As measured, AgCd2GaS4 (Pmn21) has a volume of 23.30 Å³/atom (293 K, diffraction).
Task: estimate the r2SCANh result for AgCd2GaS4 (Pmn2_1, orthorhombic).
Answer: mean atomic volume 23.4 Å³ per atom

Experimentally, CsAuCl3 (I4/mmm) has a volume of 30.49 Å³/atom (diffraction).
Task: estimate the SCAN result for tetragonal CsAuCl3 perovskite (I4/mmm).
Answer: mean atomic volume 30.3 Å³ per atom

Task: estimate the AM05 result for CuN3 (I41/a) (remark: it relaxed far from the starting structure).
Answer: mean atomic volume 49.2 Å³ per atom

Experimentally, B11Ba4FO20 (Cmc21) has a volume of 12.04 Å³/atom (296 K, diffraction).
Task: estimate the MS2 result for B11Ba4FO20 (Cmc2_1, orthorhombic).
Answer: mean atomic volume 12.1 Å³ per atom

Q: What does LAK give for CsCl-type CuY?
A: The mean atomic volume is 22.0 Å³ per atom.

Experiment gives AuHf2 (I4/mmm) a volume of 20.19 Å³/atom (diffraction).
Task: estimate the DFT (r2SCAN) result for AuHf2 (I4/mmm, tetragonal).
Answer: mean atomic volume 20.3 Å³ per atom

Task: estimate the RPBE result for CsCuS3Zr (Cmcm, orthorhombic).
Answer: mean atomic volume 25.8 Å³ per atom

In experiments on BiCu3S3 (P212121), the volume is 19.26 Å³/atom (diffraction).
Q: What does optB88-vdW give for wittichenite (BiCu3S3)?
A: The mean atomic volume is 19.4 Å³ per atom.

Q: What does revPBE+D3 give for cubic boron antimonide?
A: The mean atomic volume is 17.6 Å³ per atom.

In the lab, Th7Rh3 (P63mc) shows a volume of 27.40 Å³/atom (diffraction).
Q: What does SCAN give for Th7Rh3 (P63mc)?
A: The mean atomic volume is 26.6 Å³ per atom.

Measurements on UB2 (P6/mmm) find a volume of 11.28 Å³/atom (diffraction).
Q: What does optB86b-vdW give for uranium diboride (P6/mmm, hexagonal)?
A: The mean atomic volume is 11.0 Å³ per atom.

Experiment gives B2O10Pb4S (P21/c) a volume of 14.55 Å³/atom (294 K, diffraction).
Task: estimate the r2SCAN+D3 result for B2O10Pb4S (P2_1/c, monoclinic).
Answer: mean atomic volume 14.5 Å³ per atom

In experiments on BaAg2SnS4 (I222), the volume is 24.78 Å³/atom (diffraction).
Q: What does r2SCAN0 give for BaAg2SnS4 (I222)?
A: The mean atomic volume is 25.3 Å³ per atom.

When UO (Fm-3m) is measured, the volume is 14.89 Å³/atom (diffraction).
Task: estimate the RPBE result for rock salt uranium monoxide.
Answer: mean atomic volume 14.7 Å³ per atom

When Pb5(PO4)3Cl (P63/m) is measured, the volume is 15.09 Å³/atom (diffraction).
Task: estimate the DFT (r2SCAN) result for lead chlorapatite (Pb5(PO4)3Cl).
Answer: mean atomic volume 15.2 Å³ per atom

In experiments on NbAu2 (P6/mmm), the volume is 16.69 Å³/atom (diffraction).
Task: estimate the DFT-LDA result for NbAu2 (P6/mmm).
Answer: mean atomic volume 16.5 Å³ per atom

Measurements on Ru2Si3 (Pbcn) find a volume of 13.45 Å³/atom (diffraction).
Q: What does B3LYP give for ruthenium sesquisilicide (Pbcn, orthorhombic)?
A: The mean atomic volume is 14.1 Å³ per atom.

In the lab, CsIO3 (R3m) shows a volume of 20.37 Å³/atom (296 K, diffraction).
Q: What does optB86b-vdW give for cesium iodate (R3m, rhombohedral)?
A: The mean atomic volume is 19.9 Å³ per atom.

Task: estimate the optB88-vdW result for erbium chloride (C2/m, monoclinic).
Answer: mean atomic volume 29.2 Å³ per atom

Experimentally, AgGaS2 (I-42d) has a volume of 21.30 Å³/atom (diffraction).
Task: estimate the optB88-vdW result for chalcopyrite silver gallium sulfide (I-42d, tetragonal).
Answer: mean atomic volume 22.0 Å³ per atom

Experiment gives Mn3Si (Fm-3m) a volume of 11.67 Å³/atom (diffraction).
Task: estimate the SCAN result for Heusler-type trimanganese silicide.
Answer: mean atomic volume 11.1 Å³ per atom

In the lab, Nb3Ge (Pm-3n) shows a volume of 17.25 Å³/atom (diffraction).
Q: What does RPBE give for A15 niobium-germanium (Pm-3n, cubic)?
A: The mean atomic volume is 17.5 Å³ per atom.

Task: estimate the hybrid DFT (HSE06) result for hexagonal chromium monohydride.
Answer: mean atomic volume 8.8 Å³ per atom

When Sr2SnS3F2 (Pnma) is measured, the volume is 20.79 Å³/atom (diffraction).
Task: estimate the DFT (PBEsol) result for Sr2SnS3F2 (Pnma).
Answer: mean atomic volume 20.4 Å³ per atom

Measurements on PtSn (P63/mmc) find a volume of 19.78 Å³/atom (diffraction).
Task: estimate the r2SCAN+D4 result for NiAs-type PtSn (P6_3/mmc, hexagonal).
Answer: mean atomic volume 20.1 Å³ per atom

Q: What does hybrid DFT (HSE06) give for C14 Laves phase Fe2Nb (P6_3/mmc, hexagonal)?
A: The mean atomic volume is 14.3 Å³ per atom.

As measured, CsB3O5 (P212121) has a volume of 13.35 Å³/atom (diffraction).
Task: estimate the DFT (PBEsol) result for cesium triborate (P2_12_12_1, orthorhombic).
Answer: mean atomic volume 13.6 Å³ per atom

In the lab, KCuF3 (I4/mcm) shows a volume of 13.48 Å³/atom (diffraction).
Q: What does rVV10 give for perovskite potassium copper fluoride (I4/mcm, tetragonal)?
A: The mean atomic volume is 13.6 Å³ per atom.

When AuSe (C2/m) is measured, the volume is 23.02 Å³/atom (diffraction).
Q: What does revTPSS give for AuSe (C2/m)?
A: The mean atomic volume is 23.3 Å³ per atom.

As measured, MgB2 (P6/mmm) has a volume of 9.68 Å³/atom (diffraction).
Q: What does r2SCAN, at 300 K with vibrations give for AlB2-type MgB2 (P6/mmm)?
A: The mean atomic volume is 9.7 Å³ per atom.

When BaIrO3 (Pm-3m) is measured, the volume is 13.79 Å³/atom (diffraction).
Q: What does PBE0 give for BaIrO3 (Pm-3m)?
A: The mean atomic volume is 12.9 Å³ per atom.

Q: What does HSE06+D3 give for C2NiY (Amm2, orthorhombic)?
A: The mean atomic volume is 11.6 Å³ per atom.